DFT results

| Formula | Symmetry | Case | Functional | Remark | Result | expt. |
|---|---|---|---|---|---|---|
| Nb2AuC | P63/mmc | - | r2SCAN | - | bulk modulus 204 GPa | - |
| U3V2O11(SeO4)3 | C2 | - | r2SCAN+rVV10 | - | bulk modulus 26 GPa | - |
| Ta2Ni10BiSe3 | Amm2 | - | r2SCAN+rVV10 | - | exfoliation energy per unit area 41.1 meV Å⁻²; exfoliation energy per unit area without the van der Waals term 16.4 meV Å⁻² | - |
| Mn2Au2OS3 | P3m1 | (11-20)-oriented surface | r2SCAN | - | surface energy σ 0.43 J/m2 | - |
| Zn4B6O13 | I-43m | - | HSE06 | - | theoretical bandgap 5.48 eV | band gap = 5.71 eV (UV cutoff edge in transmission) |
| ZrNi4In | F-43m | (210)-oriented surface | r2SCAN | - | surface energy σ 2.05 J/m2 | - |
| lonsdaleite Si | - | compare: elements | PBEsol | - | E_g (PBEsol) 0.29 eV | band gap = 1.2 eV (4-layer polytype, optical transmission) |
| Hf4Cu3Sb | I4/mmm | - | r2SCAN | - | mean atomic volume 19.6 A^3/atom | - |
| Rb3GdLu2O6 | P63/mcm | - | r2SCAN | the magnetic order is undecided | maximum atomic magnetic moment μ_max 6.86 Bohr magnetons; magnetic polarization J 0.41 T; min(E_non-FM) − E_FM 0.0 meV per magnetic atom | - |
| NaNbSeS | P-6m2 | - | HSE06 | - | theoretical bandgap 0.95 eV | - |
| Au3Ta7O19 | P63/m | - | HSE06 | - | theoretical bandgap 2.16 eV | - |
| CaBiN | Pccm | neutral missing N atom, N-rich conditions | r2SCAN+rVV10 | - | E_form 0.73 eV | - |
| YTiO2N | P212121 | (010)-oriented surface, slab: large | the study of adsorption in HSE06 (starting from r2SCAN's structures) | - | HSE06 adsorption energy of H -0.49 eV | - |
| CsGaTiGeO6 | C2 | - | HSE06 | - | theoretical bandgap 5.69 eV | - |
| Ni2RuAl2Te | P4/nmm | (001)-oriented surface, slab: large | r2SCAN | - | E_ad of H using r²SCAN 0.10 eV; OOH adsorption energy using the regularized-restored SCAN (r²SCAN) functional 4.76 eV; ΔE(H*) − ΔE(OOH*) computed with r2SCAN -4.66 eV | - |
| CsCuSnS3 | P4/mcc | - | HSE06 | - | magnetization M 0.00 Bohr magnetons per atom | - |
| CsNbTeO6 | Ima2 | - | r2SCAN | - | mean atomic volume 15.4 A^3/atom | - |
| Zr4BN | P4122 | - | r2SCAN | - | density 6.13 g/cm^3; formation energy ΔE_cp relative to the most competing phases 43 meV per atom; crystal binding energy relative to isolated atoms 6.54 eV per atom; DOS(E_F) 0.32 per eV per atom | - |
| Ta2GeC | P63/mmc | - | r2SCAN | - | magnetization M 0.00 Bohr magnetons per atom | - |
| Al2BiAs | I-42d | - | r2SCAN+rVV10 | - | mean atomic volume 26.8 A^3/atom | - |
| Ba3AcMnFeTi2O12 | I41/amd | - | r2SCAN | - | mean atomic volume 12.5 A^3/atom | - |
| YZr4O9 | P1 | - | r2SCAN+rVV10 | - | density 5.82 g/cm^3; formation energy ΔE_cp relative to the most competing phases 85 meV per atom; crystal binding energy relative to isolated atoms 7.55 eV per atom | - |
| ordered Cs0.25Rb0.75CdCl3 | Pm | - | r2SCAN+rVV10 | - | enthalpy of formation -1.82 eV per atom | - |
| CaAu3Al7 | R-3c | - | r2SCAN | - | enthalpy of formation -0.50 eV per atom | - |
| SrGdO2F | Pnma | - | an estimate of Ce³⁺'s light (r2SCAN+U ΔSCF and a learned potential's force constants, scaled to measurement) | - | estimated photon energy of 5d → 4f emission from trivalent cerium 2.19 eV | - |
| K15Al17Se32 | P1 | - | r2SCAN | - | mean atomic volume 26.3 A^3/atom | - |
| TaNb11Si11B | P1 | (2-12)-oriented surface | r2SCAN | - | surface energy σ 1.51 J/m2 | - |
| Zr5Si2C2N6 | R-3m | - | r2SCAN | - | bulk modulus 248 GPa | - |
| Ca3Ir3In | Cmcm | - | r2SCAN | - | G 34 GPa; Young's modulus (Y) 90 GPa | - |
| Ti2CrB6 | P6/mmm | - | r2SCAN | - | mean atomic volume 8.3 A^3/atom | - |
| Ti8Ir4PtAu3Zn2 | Amm2 | - | r2SCAN | the magnetic order is undecided | magnetization M 0.00 Bohr magnetons per atom | - |
| Cu8HfTa7O24 | P2 | neutral missing O atom, O-rich conditions | r2SCAN | - | E_form 3.45 eV | - |